At the DFT-HSE06 level, Sr2As3 (Pnna) shows a calculated bandgap energy of 0.00 eV. At the DFT-HSE06 level, BaLaCdTaO6 (Cm) shows a calculated bandgap energy of 5.28 eV. According to DFT-HSE06, C14H38N8NiO12 (P-1) has a calculated bandgap energy of 2.99 eV. At the r2SCAN+rVV10 level, C9H7AgBF4N7 (P21/m) shows a calculated bandgap energy of 1.95 eV. According to DFT-HSE06, Sr2YCu2CoO7 (Fmmm) has a calculated bandgap energy of 2.81 eV. At the DFT-HSE06 level, LiY2MoO6 (P21/c) shows a calculated bandgap energy of 1.78 eV. At the r2SCAN+rVV10 level, C18H8N2 (P21/c) shows a calculated bandgap energy of 2.09 eV. According to DFT-HSE06, Gd2Ag2TeSe3 (Cm) has a calculated bandgap energy of 1.52 eV. According to DFT-r2SCAN, SrLaSn6 (R-3m) has a calculated bandgap energy of 0.00 eV. According to DFT-r2SCAN, NdAgP4O12 (P21/c) (remark: 4f levels left out) has a calculated bandgap energy of 4.33 eV. At the DFT-HSE06 level, Na3Sc2TiTe6 (C2/m) shows a calculated bandgap energy of 1.21 eV. According to r2SCAN+rVV10, C10H18Al2N2O12 (C2) has a calculated bandgap energy of 5.31 eV. At the DFT-r2SCAN level, TlCu2Se2 (I4/mmm) shows a calculated bandgap energy of 0.00 eV. At the DFT-HSE06 level, Y2NiRu3 (R-3m) shows a calculated bandgap energy of 0.00 eV. At the DFT-HSE06 level, TiFeCoIn (F-43m) shows a calculated bandgap energy of 0.00 eV. According to r2SCAN+rVV10, C14H10N4O6 (P21/c) has a calculated bandgap energy of 1.92 eV. At the DFT-HSE06 level, AgMnO2 (C2/m) shows a calculated bandgap energy of 2.40 eV. Experimentally, it has a band gap of 1.43 eV (powder, indirect optical transition). According to DFT-HSE06, C9H8N2 (Pc) has a calculated bandgap energy of 4.04 eV. According to DFT-HSE06, Fr2Ga3 (I4/mmm) has a calculated bandgap energy of 0.19 eV. According to DFT-HSE06, C13H4F5N (P-1) has a calculated bandgap energy of 2.57 eV. At the DFT-HSE06 level, V2SiO4 (Pnma) shows a calculated bandgap energy of 3.01 eV. At the DFT-HSE06 level, Cu2AsO4 (I41/amd) shows a calculated bandgap energy of 0.00 eV. At the DFT-HSE06 level, C4H2P2OCl4 (P-421m) shows a calculated bandgap energy of 4.27 eV. At the DFT-HSE06 level, SrVO3 (P21/m) shows a calculated bandgap energy of 2.56 eV.